Simulation summary

Task: estimate the r2SCAN+rVV10 result for the neutral V_{Pb} defect in PbAgBr₃ (Pm, No. 6) (supercell of 35 atoms).
Answer: largest spin moment on one atom 0.158 μB

Q: What does r²SCAN give for the (11-20) surface of NaLiCuF6 (P312) (7.5 Å film)?
A: The largest spin moment on one atom is 1.231 μB.

Q: What does HSE06 give for the (010) surface plane of EuH₂ (Pnma, No. 62) (slab thickness = 5.4 Å)?
A: The largest spin moment on one atom is 6.727 μB.

Q: What does HSE06 give for Si substituting for Li (site 3 of 3) in Li7TaO6 (R3) (3.57% Si) (remark: doubtful: two programs disagree under PBEsol)?
A: The largest spin moment on one atom is 0.386 μB.

Task: estimate the vdW-DF2 result for the neutral V_{Br} defect in a sheet of YHBrI (supercell of 36 atoms) (remark: doubtful: differences from other cells or methods may come from unequal k-meshes, smearings or other settings).
Answer: largest spin moment on one atom 0.139 μB

Task: estimate the r2SCAN+rVV10 result for the (100) surface plane of CrBO₄ (I4̄, No. 82) (slab thickness = 4.6 Å).
Answer: largest spin moment on one atom 1.057 μB

Task: estimate the TASK result for CsLiMnTe2 (I-4m2) (remark: not the ground state).
Answer: largest spin moment on one atom 4.530 μB

Task: estimate the r2SCAN+rVV10 result for a sheet of GeTiSe3 (R-3) (2 layers).
Answer: largest spin moment on one atom 0.000 μB

Q: What does EV93 give for CuCoMgO₄ (Imma, No. 74) (remark: doubtful: the moment doesn't fit the electron count, so bands are partly filled on this k-mesh)?
A: The largest spin moment on one atom is 0.863 μB.

Q: What does MGGAC give for the Cr_{Ti} defect in LiNbO3-type TiMgO₃ (R3c, No. 161) (substitution level 1/8) (remark: doubtful: differences from other cells or methods may come from unequal k-meshes, smearings or other settings)?
A: The largest spin moment on one atom is 1.952 μB.

Q: What does r²SCAN give for Mo₃Ni₂O₈ (P6₃mc, No. 186)?
A: The largest spin moment on one atom is 1.666 μB.
In experiments on Mo3Ni2O8 (P63mc), the ordered moment is 1.1 μB (hexagonal, polar honeycomb M2Mo3O8 type, single crystal, for Ni, 2 K, single-crystal neutron diffraction).

Q: What does BEEF-vdW give for a neutral P vacancy (site 1 of 3) in Al4B3P3As4 (R3m) (56-atom cell)?
A: The largest spin moment on one atom is 0.060 μB.

Q: What does mBEEF give for the Hf_{K} defect in NbKO₃ (Pm, No. 6) (substitution level 1/6)?
A: The largest spin moment on one atom is 0.161 μB.

Task: estimate the HSE06 result for V₂GeO₆ (C2/m, No. 12).
Answer: largest spin moment on one atom 0.863 μB

Q: What does LDA+U give for MnCaCsCl₆ (C2, No. 5)?
A: The largest spin moment on one atom is 3.935 μB.

Q: What does r²SCAN give for the (110) surface plane of Al₄Ni₂PtCo (P4mm, No. 99) (slab thickness = 4.1 Å)?
A: The largest spin moment on one atom is 1.742 μB.